Formula, Symmetry, Case, Functional, Remark, Result, observed
intermetallic V3Fe3Co2, P-4m2, -, r²SCAN, doubtful, calculated band gap 0.00 eV, -
titanium silicide TiSi, Cmmm, "uniaxial ε_[001] = -2.4%, ε⊥ = 0", LDA, -, lowest optical phonon at the zone centre (negative if imaginary) 161.9 cm⁻¹, -
vanadium tantalum niobium oxide VTa2NbO8, Pm, -, r²SCAN, -, spin polarisation near the Fermi level 39.55 %; largest spin moment on one atom 1.982 μB, -
WTiO4, Cmmm, +3% shear strain between [010] and [100], PBEsol, -, mean distance to the nearest neighbour 1.969 Å; shortest distance from W to its first shell of neighbours 1.953 Å; longest distance from W to its first shell of neighbours 2.014 Å, -
lanthanum manganese hafnium oxide La2MnHfO6, P4/mmm, under an applied pressure of 3 GPa, PBEsol, -, lattice constant a 3.979 Å; lattice constant c 7.844 Å; density 8.121 g/cm³; mean distance to the nearest neighbour 2.088 Å; shortest distance from Hf to its first shell of neighbours 1.989 Å; longest distance from Hf to its first shell of neighbours 2.029 Å, -
TiGaSb, Fdd2, -, MACE-MPA-0 (machine-learned potential), -, volume 18.1 Å³/atom, -
bismuth ruthenium aluminum oxide Bi2RuAlO6, R3, lattice parameters set to Bi2RuScO6 values, rSCAN, -, density of states within about 0.2 eV of the Fermi level 0.422 states/eV per atom; spin polarisation near the Fermi level -99.99 %; largest spin moment on one atom 0.765 μB, -
lanthanum yttrium oxide LaYO3, P3m1, "+2.4% (0001) biaxial strain, out-of-plane dimension fixed", TPSS, -, mean electron effective mass 0.97 m_e, -
hafnium oxide HfO2, P42/nmc, -, PBEsol, -, formation energy -3.64 eV/atom, HfO2 (phase not stated): formation enthalpy -271.5 kcal/mol (298 K)
TaSnS3Se, P3m1, -, PBEsol, -, calculated band gap 0.00 eV, -
yttrium aluminum oxide YAlO3, R32, -, MACE-MPA-0+D3(BJ) (machine-learned potential), without LO-TO splitting, highest zone-center phonon frequency 692 cm-1, -
TaW3Se4Te4, P3m1, -, SevenNet-0 (machine-learned potential), doubtful: it includes the strain energy of another functional's geometry, formation energy -0.42 eV/atom, -
ordered Ag2Se0.5Te0.5, Pc, under an applied pressure of 1.5 GPa, PET-OMat-S (machine-learned potential), -, volume 21.7 Å³/atom, -
CsBrF6, R-3, uniaxial strain ε = -1.5% along [0001], PBEsol, -, mean transverse strain 0.410 %, -
Sb2S3, C2/m, biaxially strained by -3% in the (001) plane, PBE+D3(BJ), -, volume 23.4 Å³/atom, unstrained Sb2S3 (Pnma): volume 24.37 Å³/atom (diffraction)
bismuth selenide BiSe, P21/c, -, vdW-DF-C09, -, formation energy -0.21 eV/atom, "BiSe (P-3m1): formation enthalpy -48.1 kJ/mol (298.15 K, direct synthesis calorimetry)"
Al2CS, R3m, -, PBEsol, without LO-TO splitting, highest zone-center phonon frequency 730 cm-1, -
ordered HgSe0.2Te0.8, R3m, -, MACE-MPA-0 (machine-learned potential), -, elastic constant C44 12.22 GPa, -
ordered Ta1.6Nb0.4Si, C2/m, -, PBEsol, -, volume 17.2 Å³/atom, -
Mn3Co3Ga2N2, Pmmm, -2% biaxial strain in the (100) plane, PBEsol, -, lattice constant a 3.744 Å; lattice constant b 3.639 Å; lattice constant c 7.256 Å; density 8.552 g/cm³; mean distance to the nearest neighbour 1.973 Å; shortest distance from Co to its first shell of neighbours 1.800 Å, -
ordered CuIn0.5Ga0.5O2, P-3m1, -, HSE06, -, calculated band gap 1.68 eV, -
TaSiC2, P3m1, -, LDA, doubtful: it includes the strain energy of another functional's geometry, formation energy 0.39 eV/atom, -
Cs4CdAsP, R3m, -, PBEsol, -, bulk modulus 13 GPa, -
rubidium scandium oxide RbScO2, R-3m, -, LDA, without LO-TO splitting, highest zone-center phonon frequency 529 cm-1, -
intermetallic CoPtCu2, Cmmm, -, RPBE, -, net magnetic moment 0.52 μB/atom, -
rock-salt CaS, Fm-3m, -, r²SCAN, -, melting point 2715 K, melting point 2525 °C (cubic)
ordered W0.5Mo0.5Se2, -, "sheet, +2.4% in-plane uniaxial strain perpendicular to the shortest lattice vector", HSE06, -, calculated smallest direct gap 1.983 eV, -
CeB6, Pm-3m, -, WC, -, calculated band gap 0.00 eV, -
Chevrel-phase NaMo6Se8, -, under an applied pressure of 2 GPa, r2SCAN+rVV10, -, volume 20.1 Å³/atom, "NaMo6Se8 (R-3) at ambient pressure: volume 20.66 Å³/atom (300 K, diffraction)"
K2Li2OI2, I4/mmm, -, PBEsol+D3, -, volume 27.3 Å³/atom, -
GaAl2, P-3m1, +3% uniaxial strain along [0001], PET-OMAD-S (machine-learned potential), without LO-TO splitting, highest zone-center phonon frequency 252 cm-1, -
Gd6Ir6As17, I-43m, -, PBE+U, -, largest spin moment on one atom 6.900 μB, -